Computed values

Within r2SCAN+rVV10, initially bare β-Si3N4(10-10), after replacing 3.0 N per nm² by 3 Cl each (1.32 nm² cell) (remark: a rebuilt layer, which a real surface needn't reach; from a provisional projection; this coverage is unstable against its neighbours, or a lower structure was missed) is found to have a mean Si–N back-bond ICOHP on the unmodified surface (bonds that stay intact, surface Si later lifted and bonded to 1 added Cl) of -9.23 eV and an avg. intact Si-N back-bond ICOHP (after modification, lifted surface Si bonded to 1 added Cl) of -7.50 eV. Within RPBE//rev-vdW-DF2, CH₃C-covered Si-terminated Mo₃Si(110) (periodic surface cell of 1.35 square nanometres) (remark: not checked against measurements) is found to have an average formation energy per adsorbate at a coverage of 9.6 nm⁻², relative to gas-phase CH₄ and H₂ of 3.19 eV, an average formation energy per adsorbate at a coverage of 10.3 nm⁻², relative to gas-phase CH₄ and H₂ of 3.37 eV and an average formation energy per adsorbate at a coverage of 11.8 nm⁻², relative to gas-phase CH₄ and H₂ of 3.72 eV. S_{O}-C_{O} in baddeleyite-type HfO₂ (charge +4, at a 3-fold site of O, C1 symmetry, local vibrational mode: the 2nd highest of 3, mainly a stretch of O-C) was studied in DFT (r2SCAN) (remark: its lab check passed, but had no case like this), where its Δω_harm (¹²C→¹³C at defect C) equals -30.1 1/cm and its harmonic isotopic shift on replacing ¹⁶O with ¹⁸O at a site 1.34 Å from the defect's C equals -16.9 1/cm. Experiment gives SrAu5 (P6/mmm) a = 5.627, c = 4.616 Å (diffraction). Within DFT (r2SCAN), SrAu₅ intermetallic (P6/mmm) is found to have an a of 5.666 Å and a lattice parameter c of 4.603 Å. Within r2SCAN+rVV10//rev-vdW-DF2, C₂H₂ adsorbed on the Si-terminated NiSi₂(111) surface (remark: the same calculation in rev-vdW-DF2 missed its lab check) is found to have an adsorption energy, with more negative values meaning stronger binding of -2.12 eV and a formation energy relative to CH₄(g) and H₂(g) of 2.79 eV. I overlayer of adatoms on Al-terminated Al₃Ti(110) (periodic surface cell of 1.4 square nanometres) was studied in optB88-vdW//rev-vdW-DF2 (remark: not checked against measurements), where its average formation energy per adsorbed species at 5.7 per square nanometre, relative to I2 in the gas phase equals -1.54 eV and its average formation energy per adsorbed species at 6.4 per square nanometre, relative to I2 in the gas phase equals -1.48 eV. Within rev-vdW-DF2 on r2SCAN+rVV10 geometries, lone Pt atom on a substrate-free pristine 1H-WSe₂ single layer (remark: not checked against measurements) is found to have a penetration barrier through the sheet from the landing site of 2.58 eV. gaseous BeO⁻ (doublet, anion of: beryllium monoxide) was studied in ωB97X-D3(BJ), where its zero-point vibrational energy equals 0.087 eV and its vibrational wavenumber in the harmonic approximation equals 1409 1/cm. Within r2SCAN with semicore states, a Zn atom (bonded to 4 O at 1.90 to 2.07 Å) in amorphous InGaZnO4 (defect-free, quenched sample 2) (remark: such values missed their lab check; a learned potential made the glass) is found to have a ⁶⁷Zn NMR quadrupolar coupling parameter C_Q of -18.2 MHz. the transition state for diffusion of H into the Rh(110) surface (1.6 H atoms/nm², between its most stable site up to 2.15 Å deep and that 2.15 to 4.3 Å deep) was studied in rev-vdW-DF2, where its height h of H above the top atoms of the bare surface equals -3.03 Å, its distance between H and the closest Rh atom equals 1.68 Å and its AIM atomic charge q_H equals -0.10 e. N on O's site in amorphous In-Ga-Zn oxide (In:Ga:Zn = 5:1:3) (at an O site originally bonded to In at 2.07 Å, Zn at 2.15 Å, In at 2.23 Å, In at 2.34 Å) was studied in HISS (remark: a learned potential made the glass; not checked against measurements, and a related check on crystals missed; one site in one model; may include the glass's own relaxation), where its transition level ε(+/-) measured down from the CBM equals 0.79 eV and its transition level ε(+/-) measured from the VBM equals 2.33 eV. the gas-phase reaction Mn(dmae)2 → Mn(dmae) + dmae (dmae: 2-dimethylaminoethoxo) was studied in a collision-limit estimate on ωB97M-V//PBE0-D3(BJ) (remark: not checked against measurements; the functionals disagree widely), where its upper limit of log10 k∞ (k∞ in s⁻¹) at 200 °C equals -27.2, its upper limit of log10 k∞ (k∞ in s⁻¹) at 300 °C equals -18.8 and its upper limit of log10 k∞ (k∞ in s⁻¹) at 400 °C equals -12.8. Within PBEsol (partly with r2SCAN force constants) + T-matrix and Boltzmann transport, the point defect Y_{Mg} in magnesium oxide (MgO) (Fm-3m) (BTE-RTA, T = 300 K, q = +1, n_def = 1e20 cm⁻³, carrier-phonon scattering not included) (remark: the same calculation in r2SCAN missed its lab check on dopants that give free carriers; the defect's scattering is probably a little low) is found to have a frequency below which phonons carry 50% of the heat of 6.1 THz and a phonon MFP at 50% thermal conductivity accumulation of 25 nm. An S atom (in F4S, which has no bond to the surface; bonded to 4 F) of reacted SF6 (split into F4S (with no bond to the surface) and 2 × F (on Ti)) on TiN(111), with a full layer of O in the places of the next N, and H on one O in three (coverage 1.08 per nm²) was studied in r2SCAN ΔSCF on r2SCAN+rVV10 geometries (remark: not checked against measurements; an idealized termination; other products may be lower), where its initial-state contribution to ΔCEBE(S 2p3/2) w.r.t. S bonded to 6 F in an isolated SF₆ molecule, with the work function φ of the adsorbate-free slab added equals -4.24 eV. Within PBE0-D3(BJ)//ωB97X-D3(BJ), the dissociative attachment process e + SiFClI → F⁻ + SiClI in the gas phase (remark: not checked against measurements) is found to have a thermodynamic threshold (T = 0 K) of 1.45 eV. In experiments on Ni2P (P-62m), the volume is 11.17 Å³/atom (diffraction). hexagonal Ni₂P was studied in rev-vdW-DF2, where its atomic volume equals 11.1 Å^3/atom.